Task: estimate the r²SCAN result for InGa5(OH)6F12 (space group P-3).
Answer: formation energy -2.2 eV per atom

Q: What does HSE06 give for SiS2 (space group Ibam)?
A: The formation energy is -0.8 eV per atom.

Q: What does LAK give for interstitial helium in K1 N2 Nb1 (space group P4_12_12, no. 92) (remark: in a cell of 16 atoms)?
A: The binding energy of one added He atom is -0.52 eV and the volume that one added He atom takes up is 2.8 Å³.

Task: estimate the r2SCANh result for Ca24Sn3TeO32 (space group Pm-3m).
Answer: formation energy -2.9 eV per atom

Task: estimate the HSE06 result for B2 Ca1 Ge1 O6 (space group R-3, no. 148).
Answer: theoretical least direct gap 6.98 eV, theoretical band gap with spin-orbit coupling 6.73 eV, density 3.81 g/cm³ and energy above competing phases 16 meV/atom

Task: estimate the HSE06 result for Cl4 Lu1 Na1 (space group Pbcn, no. 60).
Answer: theoretical least direct gap 6.52 eV

Task: estimate the HSE06 result for K2TaNbO6 (space group Amm2).
Answer: theoretical band gap 3.6 eV
Experimentally, KTa0.5Nb0.5O3 (alloy) has a band gap of 3.6 eV.

Q: What does HSE06 give for Hg1 P2 (space group P6_3/mmc, no. 194)?
A: The theoretical least direct gap is 0.51 eV.

Task: estimate the r²SCAN result for Ca3 Ge1 O1 (space group Pnma, no. 62).
Answer: density 3.32 g/cm³, energy above competing phases -21 meV/atom and cohesive energy 4.34 eV/atom

Q: What does r2SCAN+rVV10 give for In2 Te5 (space group C2/m, no. 12)?
A: The magnetic moment is 0.0 μB per atom.

Task: estimate the r²SCAN result for Cu1 O6 Ru1 Sr2 (space group P2_1/m, no. 11).
Answer: volume 12 Å³ per atom

Task: estimate the HSE06 result for Cu3 Er3 Sb4 (space group I-43d, no. 220) (remark: 4f levels left out).
Answer: theoretical least direct gap 0.73 eV and theoretical band gap with spin-orbit coupling 0.55 eV

Task: estimate the r2SCAN+U result for Mo2 O8 Rb3 (space group C2/m, no. 12).
Answer: density 3.86 g/cm³ and energy above competing phases 83 meV/atom

Q: What does a calculation of effective masses (r2SCAN on HSE06's structure, without spin-orbit coupling) give for BaSm2O4 (space group Pnma)?
A: The holes' distance to the next band at their edge is 0.06 eV.

Q: What does r²SCAN give for Lu1 Ni3 (space group P-4m2, no. 115)?
A: The largest atomic moment is 0.60 μB, the magnetisation is 0.15 T, the size of the spin polarisation at Fermi level is 51 % and the lead of parallel spins over the best other order is 11 meV per magnetic atom.

Q: What does the Bethe-Salpeter equation (on r2SCAN's bands, from HSE06's gap) give for Li2 O6 Rb1 Sc3 (space group P-3m1, no. 164) (gap: HSE06)?
A: The photon energy of the first bright exciton (counted from HSE06's gap) is 4.99 eV.

Task: estimate the r²SCAN result for Ni3Pt2Ga10 (space group I4/mmm).
Answer: shear modulus 44 GPa and Young's modulus 119 GPa

Q: What does r2SCAN+rVV10 give for Al1 Cs6 Sb3 (space group P6_3/mmc, no. 194)?
A: The formation energy is -0.6 eV per atom.

Task: estimate the r²SCAN result for Cl2 K1 Na1 Sb2 Y2 Zr1 (space group P4/nmm, no. 129).
Answer: density 4.30 g/cm³, energy above competing phases 73 meV/atom and states at Fermi level 0.42 per eV per atom

Q: What does r2SCAN+U give for Ba2 Nb1 Ni1 O6 (space group R3m, no. 160)?
A: The density is 6.52 g/cm³, the energy above competing phases is 23 meV/atom and the states at Fermi level is 0.03 per eV per atom.

Q: What does G0W0@r2SCAN give for Cs6 F8 Si1 Te1 (space group Fm-3m, no. 225)?
A: The theoretical band gap by G0W0 is 4.89 eV.

Q: What does r²SCAN give for As2 Ni4 Sc1 (space group P4_2/mnm, no. 136)?
A: The volume is 13 Å³ per atom.

Task: estimate the r²SCAN result for B2 Ba1 Rh2 (space group Fddd, no. 70).
Answer: volume 16 Å³ per atom
Measurements on B2 Ba1 Rh2 (I4/mmm) find a volume of 17.24 Å³/atom (diffraction).

Q: What does learned potential, on a structure that it relaxed and DFT didn't give for the (001) surface of Mn4Al7 (space group I4/mmm) (slab: large)?
A: The adsorption energy of H by a learned potential, on a structure that it relaxed and DFT didn't is 0.09 eV, the adsorption energy of N by a learned potential, on a structure that it relaxed and DFT didn't is -0.97 eV and the adsorption energy of H less that of N by a learned potential, on a structure that it relaxed and DFT didn't is 1.05 eV.

Task: estimate the band alignment in G0W0 (on r2SCAN's bands) result for the (-112) surface of Al4 Se11 Si2 Te3 Tl8 (space group P1, no. 1).
Answer: ionisation energy by G0W0 6.35 eV and electron affinity by G0W0 at the most stable face 4.58 eV

Q: What does HSE06+D3 give for N1 Na1 Sn1 (space group R3m, no. 160)?
A: The theoretical least direct gap is 2.50 eV, the theoretical band gap with spin-orbit coupling is 2.05 eV, the density is 5.22 g/cm³ and the energy above competing phases is 31 meV/atom.

Q: What does r²SCAN give for O7 Ti2 W1 (space group C2/m, no. 12)?
A: The volume is 13 Å³ per atom.

Q: What does r²SCAN give for Mo5 Si1 (space group P4_2/mmc, no. 131) (NSP calculation)?
A: The volume is 15 Å³ per atom.

Task: estimate the r²SCAN result for O9 Sr8 (space group Pmma, no. 51).
Answer: magnetic moment 0.0 μB per atom

Task: estimate the r²SCAN result for I1 Lu4 Ni3 Si3 (space group P-6m2, no. 187).
Answer: formation energy -0.9 eV per atom

Q: What does r2SCAN+rVV10 give for AlTe (space group C2/m)?
A: The formation energy is -0.4 eV per atom.

Task: estimate the r²SCAN result for MgAl7Sb8 (space group F-43m).
Answer: mean energy of a set of vacancies 1.25 eV